Computed values

Q: What does SCAN+rVV10 give for cubic K3TaTe4 (space group I-43m)?
A: The hole mass (harmonic mean over directions) is 0.668 m_e.

Task: estimate the GGA-PBEsol result for α-MgSO4.
Answer: bulk modulus 73 GPa
In experiments on it, the bulk modulus is 64.11 GPa (neutron powder diffraction to 6.4 GPa at room temperature).

Task: estimate the HSE result for monoclinic Ni4Ga4SiGe (space group C2/m).
Answer: density of states within about 0.4 eV of the Fermi level 0.208 states/eV per atom and energy of mixing from Ni2Ga2Ge and Ni2Ga2Si in the P-3m1 structure 0.755 meV/atom

Q: What does EAM (force field) give for tetragonal Zr2TiAu (space group P4/mmm) (+1.6% equibiaxial strain in (100), other strain components zero) (remark: without LO-TO splitting)?
A: The highest zone-center phonon is 218 cm-1.

Q: What does PET-OMat-S (machine-learned potential) give for orthorhombic Ga2NSb (space group Pmc21) (-1.2% strain applied along the [100] axis) (remark: without LO-TO splitting)?
A: The highest zone-center phonon is 495 cm-1.

Task: estimate the r²SCAN result for tetragonal Sr2AlO3H (space group I4mm) (under 3 GPa) (remark: without LO-TO splitting).
Answer: highest zone-center phonon 985 cm-1

Q: What does r²SCAN+rVV10 give for tetragonal MnBeZn2O4 (space group I-42m) (-2.4% strain along the [110] axis, no transverse cell relaxation)?
A: The largest spin moment on one atom is 4.134 μB, the energy relative to the unstrained cell is 4.731 meV/atom and the uniaxial stress, positive in tension is -6.046 GPa.

Task: estimate the MEAM (force field) result for cubic Fe3Al (space group Fm-3m) (+2.4% (111) biaxial strain).
Answer: volume 12.4 Å³/atom

Q: What does AM05 give for tetragonal V3Al (space group P4/mmm) (remark: without LO-TO splitting)?
A: The highest zone-center phonon is 334 cm-1.

Task: estimate the PET-OMat-S (machine-learned potential) result for tetragonal ScPt2Ag (space group P4/mmm).
Answer: volume 16.7 Å³/atom

Q: What does GGA-PBEsol give for chalcopyrite AgAlSe2 (-1% strain applied along the [001] axis)?
A: The volume is 24.0 Å³/atom.
In the lab, unstrained AgAlSe2 (I-42d) shows a volume of 23.83 Å³/atom (diffraction).

Task: estimate the PET-OMat-S (machine-learned potential) result for orthorhombic Mn2Fe3 (space group Fmmm).
Answer: bulk modulus 151 GPa
In experiments on Mn2Fe3 (alloy, Fm-3m), the bulk modulus is 123 GPa (293 K, ultrasonic pulse-echo overlap).

Task: estimate the r²SCAN result for tetragonal YRhPO (space group P4/nmm).
Answer: volume 15.5 Å³/atom

Task: estimate the PET-OMat-S (machine-learned potential) result for In3GaAsSb3 (space group R3m).
Answer: formation energy -0.13 eV/atom

Task: estimate the HSE result for rhombohedral CsBiS2 (space group R3m).
Answer: calculated band gap 1.88 eV
In experiments on CsBiS2 (β, CsSbS2 type, P21/c), the band gap is 1.43 eV.

Task: estimate the r²SCAN result for rhombohedral Y2PtTe (space group R3m).
Answer: density 7.586 g/cm³, mean distance to the nearest neighbour 2.932 Å, lattice constant a 4.191 Å, lattice constant c 21.61 Å and mean distance from the Pt site to its 6 nearest neighbours 2.842 Å

Task: estimate the MACE-MPA-0+D3(BJ) (machine-learned potential) result for monoclinic ZrSe2Br2 (space group C2/m) (-2.4% (001) biaxial strain).
Answer: energy relative to the unstrained cell 8.422 meV/atom and mean in-plane stress, positive in tension -2.113 GPa

Task: estimate the LDA+SOC result for monoclinic In2Te2BrI (space group Cm) (remark: doubtful: it includes the strain energy of another functional's geometry).
Answer: formation energy -0.54 eV/atom

Q: What does r²SCAN+D3(BJ)-ATM give for Cu3Au-type NbIr3?
A: The volume is 14.7 Å³/atom.
As measured, it has a volume of 14.72 Å³/atom (diffraction).

Task: estimate the PET-OMAD-S (machine-learned potential) result for rock-salt ZnO (space group Fm-3m).
Answer: Poisson's ratio (Hill average) 0.318, longitudinal speed of sound in a polycrystal 6.195 km/s, transverse speed of sound in a polycrystal 3.202 km/s and elastic Debye temperature 500.2 K
When ZnO (P63mc) is measured, the Poisson's ratio is 0.36 (polycrystal, 298 K). When ZnO (wurtzite, P63mc) is measured, the transverse speed of sound is 2.833 km/s (single crystal, 293 K, Hill average from single-crystal constants, ultrasonic pulse). When ZnO (zincite, P63mc) is measured, the longitudinal speed of sound is 6.4 km/s and the Debye temperature is 410 K (polycrystal, 298 K, from elastic constants, 99% dense).

Task: estimate the r²SCAN result for gurimite (Ba3V2O8) (-1.5% strain applied along the [1-100] axis).
Answer: volume 15.8 Å³/atom
Experiment gives unstrained Ba3V2O8 (R-3m) a volume of 15.88 Å³/atom (diffraction).

Task: estimate the GGA-PBEsol result for tetragonal Tl2Se5 (space group I4/m).
Answer: bulk modulus 20 GPa

Task: estimate the vdW-DF-cx result for Ti3PtB4 (space group Pmmm).
Answer: density of states within about 0.2 eV of the Fermi level 0.339 states/eV per atom

Q: What does PET-OMat-S (machine-learned potential) give for CaMgAgEu (space group F-43m) (remark: not the ground state)?
A: The lowest optical phonon at the zone centre (negative if imaginary) is 58.98 cm⁻¹.